tetragonal Sr3Ta2O8 in No. 88 was studied in DFT-HSE06, where its calculated direct band gap equals 5.75 eV.

Within DFT-HSE06, tetrarooseveltite (BiAsO4) is found to have a calculated direct band gap of 4.57 eV.

monoclinic TlSeS in No. 5 was studied in DFT-HSE06, where its calculated direct band gap equals 1.67 eV.

Within DFT-HSE06, NaInCl4 in C2/m is found to have a calculated direct band gap of 4.61 eV and a calculated band gap in the presence of spin-orbit coupling of 4.53 eV.

Within DFT-HSE06, rhombohedral MgZnTeSe in No. 160 is found to have a calculated direct band gap of 2.54 eV and a calculated band gap in the presence of spin-orbit coupling of 2.25 eV.

Within DFT-HSE06, MgBeSe2 in I-42d is found to have a calculated direct band gap of 3.63 eV and a calculated band gap in the presence of spin-orbit coupling of 3.51 eV.

tetragonal ordered Mg0.25Zn0.75Se in No. 121 was studied in DFT-HSE06, where its calculated direct band gap equals 2.62 eV, its calculated band gap in the presence of spin-orbit coupling equals 2.48 eV, its density ρ equals 4.65 g/cm³ and its energy above the convex hull of competing phases equals 10 meV atom⁻¹.

rhombohedral ZnMnO3 in No. 148 was studied in DFT-HSE06, where its calculated direct band gap equals 3.44 eV.

Within DFT-HSE06, monoclinic MnAs2S4 in No. 12 is found to have a calculated direct band gap of 1.73 eV and a calculated band gap in the presence of spin-orbit coupling of 1.58 eV.

NdTiTaO6 in Pna21 was studied in r²SCANh (remark: 4f levels left out), where its calculated direct band gap equals 4.47 eV and its calculated band gap in the presence of spin-orbit coupling equals 4.45 eV.

tetragonal GeO2 was studied in DFT-HSE06, where its calculated direct band gap equals 3.82 eV, its calculated band gap in the presence of spin-orbit coupling equals 3.82 eV, its density ρ equals 6.25 g/cm³ and its energy above the convex hull of competing phases equals -457 meV atom⁻¹. When it is measured, the band gap is 4.68 eV (rutile, 10 K, optical absorption), the band gap is 4.68 eV (rutile) and the density is 6.239 g/cm³ (α, tetragonal, 293 K).

Within DFT-HSE06, rhombohedral MgAl2Te2S2 in No. 166 is found to have a calculated direct band gap of 3.64 eV.

Within DFT-HSE06, hexagonal Mg2Ge3O8 in No. 186 is found to have a calculated direct band gap of 4.89 eV, a calculated band gap in the presence of spin-orbit coupling of 4.84 eV, a density ρ of 4.92 g/cm³ and an energy above the convex hull of competing phases of 49 meV atom⁻¹.

Within r²SCAN+U, monoclinic AgCuF4 in No. 14 is found to have a calculated direct band gap of 1.19 eV and a calculated band gap in the presence of spin-orbit coupling of 1.08 eV.

orthorhombic BaLaGaO4 in No. 36 was studied in DFT-HSE06, where its calculated direct band gap equals 4.54 eV, its calculated band gap in the presence of spin-orbit coupling equals 4.54 eV, its density ρ equals 6.72 g/cm³ and its energy above the convex hull of competing phases equals 90 meV atom⁻¹.

BaGe2O5 in Pbam was studied in DFT-HSE06, where its calculated direct band gap equals 3.44 eV, its calculated band gap in the presence of spin-orbit coupling equals 2.94 eV, its density ρ equals 5.99 g/cm³ and its energy above the convex hull of competing phases equals 207 meV atom⁻¹.